Computed values

[PBEsol] RuPd₄IrSi₃ in Amm2, No. 38: ΔHf = -0.58 eV per atom
[PBEsol] Rh3Co in Pm-3m, +1.5% uniaxial strain along [110]: near-Fermi-level density of states (DOS, window half-width ≈ 0.2 eV) = 1.518 states/eV per atom, mean magnitude of the group velocity on the Fermi surface = 3.338 10⁵ m/s, spin polarization near the Fermi level = 0.19 %, highest spin magnetic moment among all atomic sites = 1.805 μ_B, MAE (positive for easy axis) = -0.002 meV/atom, magneto-crystalline anisotropy energy (MAE) per volume (positive values favour an easy axis) = -0.025 MJ/m³
[MVS] Fe₄PtNi in Cmmm, No. 65, (001)-plane biaxial strain: +1.6%: magnetic moment = 2.09 μB per atom
[PBEsol+D3(BJ)] Pb2CuO2ClBr in I4mm: computed bandgap energy = 0.00 eV
[PET-OMAD-S (machine-learned potential)] YPd₄Cu₂In in R3̄m, No. 166: ΔHf = -0.49 eV per atom
[r2SCAN] InGaSb₂ in P4̄m2, No. 115: near-Fermi-level density of states (DOS, window half-width ≈ 0.2 eV) = 0.371 states/eV per atom, mean magnitude of the group velocity on the Fermi surface = 10.59 10⁵ m/s, polycrystalline shear modulus in the Voigt-Reuss-Hill approximation = 20.04 GPa, E_Hill = 53.37 GPa, elastic stiffness coefficient c11 = 68.84 GPa, elastic stiffness coefficient c12 = 45.89 GPa
[optB88-vdW] V₃In in Cmcm, No. 63, keeping the V₃Al lattice: near-Fermi-level density of states (DOS, window half-width ≈ 0.2 eV) = 0.799 states/eV per atom
[rev-vdW-DF2] NbS₂ in P6₃/mmc, No. 194, -3% strain applied along the [112̄0] axis: near-Fermi-level density of states (DOS, window half-width ≈ 0.4 eV) = 0.572 states/eV per atom
[rMS-RPBEl] YPd₂Zn in R3̄m, No. 166: ΔHf = -0.75 eV per atom
[SevenNet-0 (machine-learned potential)] In₂Ga₃As₂Bi₃ in Imm2, No. 44: lowest ω_opt(Γ) (< 0 if imaginary) = 28.21 cm^-1
[LDA] CuO₂ in R3̄m, No. 166 (remark: without LO-TO splitting): top zone-centre optical mode = 503 cm^-1
[PBEsol] SiN2 in Pa-3, -2.4% biaxial strain in the (001) plane: hole effective mass (harmonic mean over directions) = 0.711 m₀, ΔE vs. the undeformed cell = 24.08 meV/atom, mean biaxial stress (tension positive) = -22.97 GPa
[rVV10] alpha-PbO: volume per atom = 20.8 Å³ per atom [observed: volume = 19.84 Å³/atom (diffraction)]
[HSE06] FeGe2 in I4/mcm: near-Fermi-level density of states (DOS, window half-width ≈ 0.2 eV) = 0.221 states/eV per atom, spin polarization near the Fermi level = 32.08 %, highest spin magnetic moment among all atomic sites = 2.426 μ_B [observed: ordered moment = 1 μB (for Fe, 4.2 K, approximate)]
[HSE06] orthorhombic KNbO₃: volume per atom = 13.0 Å³ per atom [observed: volume = 12.94 Å³/atom (diffraction)]
[HSE06] Pb₆CdSnSe₈ in P2/m, No. 10, uniaxially strained by -1.5% along [100], zero transverse strain: computed bandgap energy = 0.38 eV
[GAM] SnC in R3m, No. 160: ΔHf = 0.93 eV per atom
[rev-vdW-DF2] Sb₂STe₂ in P2/m, No. 10, +2% strain applied along the [010] axis: volume per atom = 30.2 Å³ per atom
[r2SCAN] Zr3TaSn2 in P-3m1: elastic stiffness coefficient c33 = 213.0 GPa, elastic stiffness coefficient c44 = 34.37 GPa, Poisson's ratio (Voigt–Reuss–Hill average) = 0.354, polycrystalline longitudinal sound velocity = 4.468 km/s, transverse elastic wave velocity in the polycrystal = 2.125 km/s, θD from elastic constants = 256.8 K
[DSH] Ga2STe2 in Imm2, +0.75% biaxial strain in the (100) plane: computed bandgap energy = 2.70 eV
[HSE06] zircon-type LuVO4 in I41/amd, +1.5% biaxial strain in the (001) plane: a = 7.159 Å, lattice parameter c = 6.175 Å, D_calc = 6.084 g cm⁻³, average nearest-neighbor distance = 1.803 Å, shortest O–neighbor distance in the first coordination shell = 1.701 Å, largest O–ligand distance in the first coordination shell = 1.701 Å [observed: LuVO4 (zircon-type, I41/amd): density = 6.266 g/cm³ (single crystal, 296 K, X-ray density, single-crystal X-ray diffraction); unstrained LuVO4 (I41/amd): a = 7.027, c = 6.231 Å (295 K, powder XRD)]
[PBEsol] MgP₂O₆ in C2/m, No. 12: lowest ω_opt(Γ) (< 0 if imaginary) = -220.2 cm^-1, strong-absorption edge at α = 10 × 10⁴ cm⁻¹ = 6.598 eV, reflectance R at λ = 589 nm = 7.268 %, refractive index at 589 nm = 1.738, extinction coefficient k at 589 nm = 0.000, refractive index at 193 nm = 2.069 [observed: MgP2O6 (amorphous): refractive index = 1.4974 (at 546.1 nm)]
[WC] Cd3HgTe4 in Pm-3m: computed bandgap energy = 0.00 eV [observed: Cd0.75Hg0.25Te (alloy, F-43m): optical gap = 1.03 eV (film, electrodeposited, annealed at 300 C, optical absorption)]
[HISS] Ir₂Co₃PtAl₂ in Pmmm, No. 47, +1% biaxial (001) strain at constant perpendicular cell length: near-Fermi-level density of states (DOS, window half-width ≈ 0.2 eV) = 0.229 states/eV per atom, spin polarization near the Fermi level = -22.27 %, highest spin magnetic moment among all atomic sites = 2.199 μ_B